Simulation summary

Within LDA, a (001)-oriented surface of Rb2CaH4 (No. 139) (d_slab = 7.3 Å) is found to have a calculated direct band gap of 2.703 eV.
A (010)-oriented surface of ordered In0.5Al0.25Ga0.25P (No. 8) (d_slab = 8.1 Å) was studied in PBE0@PBE, where its calculated direct band gap equals 3.071 eV.
Within PBE, a (010)-oriented surface of gold(III) oxide (No. 43) (d_slab = 6.4 Å) (remark: doubtful: the gap is so narrow that the bands may be crossed or inverted) is found to have a calculated direct band gap of 0.179 eV.
Experiment gives bulk TiO2 (anatase, I41/amd) a smallest direct gap of 3.98 eV (experiment quoted from earlier work). A (010)-oriented surface of titanium dioxide (No. 62) (d_slab = 5.7 Å) was studied in HSE06, where its calculated direct band gap equals 5.024 eV.